First-principles data

r²SCAN gives orthorhombic BiPt2Sc5 in #63 a volume of 21.2 Å³/atom.

PBEsol gives monoclinic CoMo in #11 a volume of 12.8 Å³/atom.

r²SCAN predicts that orthorhombic CuRu2Sn in #28 has a volume of 14.6 Å³/atom.

r²SCAN predicts that rock salt manganese(II) oxide has a volume of 10.8 Å³/atom. In experiments on it, the volume is 10.98 Å³/atom (diffraction).

r2SCAN+U predicts that tetragonal CoO4Ta in #109 has a volume of 10.9 Å³/atom.

r²SCAN predicts that orthorhombic NNbZn in #38 has a volume of 12.3 Å³/atom.

r²SCAN gives Sc2CO in R-3m a volume of 12.0 Å³/atom.

r²SCAN predicts that tetragonal GaSi2Zr in #139 has a volume of 17.1 Å³/atom.

r2SCAN+U gives CuFeSc2O6 in Ibca a volume of 11.2 Å³/atom.

rev-vdW-DF2 gives K2Sb2Te3 in R-3m a volume of 41.2 Å³/atom.

r²SCAN predicts that PtGe3 in R-3m has a volume of 19.8 Å³/atom.

r2SCAN+rVV10 predicts that rhombohedral H6NaO6Ru in #148 has a volume of 8.6 Å³/atom.

r2SCAN+rVV10 predicts that orthorhombic IrRuSe4 in #62 has a volume of 18.9 Å³/atom.

r2SCAN+U gives Ni3VO5 in P-1 a volume of 10.0 Å³/atom.

r2SCAN+U+rVV10 gives trigonal Mn2O6Pt in #162 a volume of 10.9 Å³/atom.

r²SCAN predicts that rhombohedral Fe4LaSi2 in #166 has a volume of 16.0 Å³/atom.